Calculated properties

With r2SCAN, we obtain for Zr2MoTc3 (Cmcm) a volume of 17.3 Å³/atom.
Calculations on CsZn2As2 (I4/mmm) with r2SCAN yield a volume of 25.7 Å³/atom.
Calculations on MgBe3Te4 (I-42m) with r2SCAN yield a volume of 25.2 Å³/atom.
Calculations on CdAl2GeP4 (I-42m) with r2SCAN yield a volume of 21.4 Å³/atom.
With r²SCAN+rVV10, we obtain for In3As2Te (P-3m1) a volume of 24.7 Å³/atom.
Calculations on rutile HfO2 with r²SCANh yield a volume of 12.5 Å³/atom. In the lab, HfO2 (P21/c) shows a volume of 11.53 Å³/atom (diffraction).
With r2SCAN, we obtain for MgHf2RhPd2Sb3 (P3m1) a volume of 20.9 Å³/atom.
Calculations on Ge3Ir2Te3 (R-3) with r²SCAN+rVV10 yield a volume of 22.6 Å³/atom.
Calculations on MgSc2O4 (Fd-3m) with r2SCAN yield a volume of 11.9 Å³/atom.
Calculations on CuInS2 (Cmmm) with r2SCAN yield a volume of 22.3 Å³/atom. Experimentally, CuInS2 (I-42d) has a volume of 21.22 Å³/atom (diffraction).
With PBEsol, we obtain for Ir2Cu3 (R-3m) a volume of 12.7 Å³/atom.
Calculations on Mg2ZnN2 (I4/mmm) with PBEsol yield a volume of 15.9 Å³/atom.
With r2SCAN, we obtain for LiInTi2O6 (Pmc21) a volume of 10.5 Å³/atom.
With r2SCAN, we obtain for MoB3 (R-3m) a volume of 9.1 Å³/atom.
Calculations on Be5O2N2 (P63/mmc) with r2SCAN yield a volume of 6.9 Å³/atom.
With r2SCAN, we obtain for Cu3Zn2Ga (P2/c) a volume of 12.7 Å³/atom.
With rev-vdW-DF2, we obtain for CaZr2O2N2 (R-3m) a volume of 14.6 Å³/atom.
Calculations on TlCuHfTe3 (Pnma) with r²SCAN+rVV10 yield a volume of 28.7 Å³/atom.
Calculations on TlAlSiO4 (P63) with r2SCAN yield a volume of 15.1 Å³/atom. When TlAlSiO4 (P21/c) is measured, the volume is 15.04 Å³/atom (diffraction).
With HSE06, we obtain for Li3Lu3Te2O12 (Ia-3d) a volume of 11.2 Å³/atom.
Calculations on HfTaN2 (P4/mmm) with r2SCAN yield a volume of 11.1 Å³/atom.
Calculations on Zn2GeSiAs4 (I-42m) with HSE06+D3 yield a volume of 21.3 Å³/atom.
Calculations on Ca2ThN2 (R-3m) with r²SCAN+rVV10 yield a volume of 21.0 Å³/atom.
Calculations on NiMnF6 (R-3) with r²SCAN+U yield a volume of 11.5 Å³/atom.